Simulation summary

DFT (r2SCAN) gives Ir (R-3m, No. 166) a minimum Ir–Ir interatomic distance of 2.71 angstrom.
DFT (r2SCAN) gives Ba2Pu2O7 (Imma) a net spin moment of 0.00 μ_B/atom.
r²SCAN+rVV10 shifted to the HSE06 gap gives RbAs4O6I (P6/mmm, No. 191) an ordinary-ray index of refraction at a wavelength of 589 nm of 2.17 and an index of refraction along c at a wavelength of 589 nm of 1.99.
DFT (r2SCAN) predicts that CaRh2GaSi (I4mm, No. 107) has a Ca 3d partial density of states at the Fermi level per eV per Ca atom of 0.34, a Rh 4d partial density of states at the Fermi level per eV per Rh atom of 0.31, a Ga 4s partial density of states at the Fermi level per eV per Ga atom of 0.066, a Ga 4p partial density of states at the Fermi level per eV per Ga atom of 0.31 and a Si 3p partial density of states at the Fermi level per eV per Si atom of 0.31.
r²SCAN+U predicts that V2O(PO4)2 (Pnma, No. 62) has a DOS effective mass md* of the conduction band of 17 m_0, an effective density of states in the conduction band at 300 K of 1.7e+21 cm⁻³, an energy separation to the next conduction band of the same spin of 0.00 eV, an energy of the opposite-spin conduction band minimum above the CBM of 0.88 eV, a mh* of 22 m_0 and a m*_DOS,h of 11 m_0.
DFT (r2SCAN) predicts that β-NaHSO4 has a hole effective mass at 3 degrees from the crystallographic c direction of 8.7 m_0 and a hole effective mass along [010] of 38 m_0.
DFT (r2SCAN) gives Cr2MnGa (Imm2, No. 44) a cell volume per atom of 14.1 A^3/atom.
DFT (r2SCAN) gives CaLa2Mg (Immm, No. 71) a bare conduction-electron plasma energy Ep of 2.92 eV, a smallest eigenvalue of the unscreened plasma frequency tensor of 2.54 eV, a lowest plasmon energy of 10.09 eV, a −ε1/ε2 at 633 nm of 0.64, a fraction of incident sunlight absorbed by an opaque specimen of 33 % and a daylight transmittance of a 10 nm film of 28 %.
DFT (r2SCAN) gives In5Sn (C2/m, No. 12) a minimum In–In interatomic distance of 3.06 angstrom and a NN In–Sn separation of 3.07 angstrom.
r²SCAN+U shifted to the HSE06 gap gives Ba2YMoO6 (C2/m) a refractive index for 589 nm light polarised parallel to the b-axis of 2.25, a n(589 nm) at 23° from c of 2.26 and a n(589 nm) at 21° from the a axis of 2.30.
DFT (r2SCAN) gives Y2Cu4GaAl3 (P-4m2) an avg. Bader charge (Y) of 1.70 e, an avg. Bader charge (Cu) of -1.61 e, an avg. Bader charge (Ga) of -0.33 e and an avg. Bader charge (Al) of 1.12 e.
DFT (r2SCAN) predicts that EuIr2Si2 (I4/mmm, No. 139) (remark: metallic, and in good metals electrons carry most of the heat) has a K/μ of 1.36, a P-wave velocity VP of 4.98 km/s, a transverse speed of sound of 3.03 km/s, an average elastic wave velocity vm of 3.35 km/s, a Debye temperature TD of 387 K and a κ_min of 0.93 W/m-K. When it is measured, the Debye temperature is 270 K (single crystal, calorimetric, low-temperature specific heat).
r²SCAN+rVV10 predicts that Sr3Te2Se (P-3m1, No. 164) has a K/μ of 1.56, a P-wave velocity VP of 3.93 km/s, a transverse speed of sound of 2.31 km/s, an average elastic wave velocity vm of 2.56 km/s, a Debye temperature TD of 234 K and a κ_min of 0.45 W/m-K.
DFT (r2SCAN) predicts that Tl3CaCu2F9 (P-3m1, No. 164) has a density of states at the Fermi level with spin-orbit coupling of 0.10 per eV per atom.
DFT (r2SCAN) gives Sc4SiC2Bi (P-6m2, No. 187) a colour parameter L* of 77, an a* (CIELAB colour) of 0.00, a CIELAB yellow-blue coordinate b* of 4 and a C*ab of 4.
DFT (r2SCAN) predicts that Ni2PdSe4 (P-1) has a C44 of 38.2 GPa, a C55 of 30.0 GPa, a C66 of 39.5 GPa, a C14 of -12.6 GPa, a C15 of 8.3 GPa and a C16 of 0.4 GPa.
DFT (r2SCAN) predicts that TiRhSi (P-62m, No. 189) (remark: metallic, and in good metals electrons carry most of the heat) has a K/μ of 2.08, a P-wave velocity VP of 6.98 km/s, a transverse speed of sound of 3.78 km/s, an average elastic wave velocity vm of 4.22 km/s, a Debye temperature TD of 517 K and a κ_min of 1.4 W/m-K.
DFT (r2SCAN) gives YCo2Zn10 (Fmmm) a formation energy of -0.19 eV atom⁻¹.
DFT (r2SCAN) predicts that YbAl2Si2 (P-3m1, No. 164) has a bare conduction-electron plasma energy Ep of 2.99 eV, a smallest eigenvalue of the unscreened plasma frequency tensor of 2.09 eV, a lowest plasmon energy of 15.45 eV, a fraction of incident sunlight absorbed by an opaque specimen of 56 %, a daylight transmittance of a 10 nm film of 32 % and a spectral width of the indefinite-permittivity range of 0.00 eV.
DFT (r2SCAN) gives BaPtGaSn2 (I4mm, No. 107) a formation energy of -0.74 eV atom⁻¹.
DFT (r2SCAN) gives MgIn2F8 (C2/m, No. 12) a C44 of 32.1 GPa, a C55 of 74.0 GPa, a C66 of 33.8 GPa, a C15 of -51.9 GPa, a C25 of 19.4 GPa and a C35 of -5.2 GPa.
DFT (r2SCAN) gives RuIr2Zn (P4/mmm, No. 123) a mean Bader atomic volume of ruthenium of 12.5 Å³, a mean Bader atomic volume of iridium of 16.2 Å³ and a mean Bader atomic volume of zinc of 10.4 Å³.
hybrid DFT (HSE06) predicts that OsBe3 (I4/mmm) has a calculated direct band gap of 1.84 eV, a calculated band gap in the presence of spin-orbit coupling of 0.65 eV and a calculated lowest direct bandgap including spin-orbit interaction of 1.72 eV.
DFT (r2SCAN) predicts that AgGeTeO6 (C2/c) has a B0 of 114 GPa.
r²SCAN+rVV10 gives Tl3NpS3 (P21/m) a g(EF) of 0.15 per eV per atom.
DFT (r2SCAN) predicts that RbHg3F9 (P6/mmm, No. 191) has an absorption cross section per unit volume of a small sphere in water from 400 to 700 nm of 8.1 μm²/μm³ and an absorption cross section per unit volume of a small sphere in water from 700 to 1350 nm of 46 μm²/μm³.
r²SCAN+SOC predicts that Mg5ZnO6 (C2/m, No. 12) has a valence-band spin-splitting energy of 0.00 meV, a spin-splitting parameter α of the valence band of 0.00 eV Å, a conduction-band spin splitting of 0.00 meV and a spin-splitting coefficient α for conduction electrons of 0.00 eV Å.
DFT (r2SCAN) gives MgGaSn2 (P4/mmm) a mean Bader atomic volume of magnesium of 8.1 Å³, a mean Bader atomic volume of gallium of 20.2 Å³ and a mean Bader atomic volume of tin of 32.5 Å³.
r²SCAN+rVV10 gives Tl2DyBiSe4 (P2/m, No. 10) a n(Tl 6s) per atom summed over filled states of 1.9, a centroid of the occupied Tl 6s PDOS (E_VBM = 0) of -4.88 eV, a n(Tl 6p) per atom summed over filled states of 1.0, a n(Dy 5d) per atom summed over filled states of 1.8, a n(Bi 6s) per atom summed over filled states of 2.0 and a centroid of the occupied Bi 6s PDOS (E_VBM = 0) of -10.62 eV.
DFT (r2SCAN) gives W2MnFe3 (R-3m, No. 166) a formation energy of 0.14 eV atom⁻¹.
r²SCAN+rVV10 shifted to the HSE06 gap predicts that Sr2LaUS6 (P21/c, No. 14) has a calculated onset–gap separation (E_onset − E_gap) of 0.51 eV, an optical absorption edge at 10 μm⁻¹ (direct transitions only) of 3.44 eV, an α_direct at λ = 589 nm of 0.00 per μm and a theoretical maximum power conversion efficiency of a 0.5 μm thick solar cell from direct absorption of 3.4 %.
DFT (r2SCAN) gives RbSeF5 (Pnma, No. 62) a hole effective mass along [010] of 14 m_0, a hole effective mass along [001] of 19 m_0 and an effective mass of holes in the a direction of 23 m_0.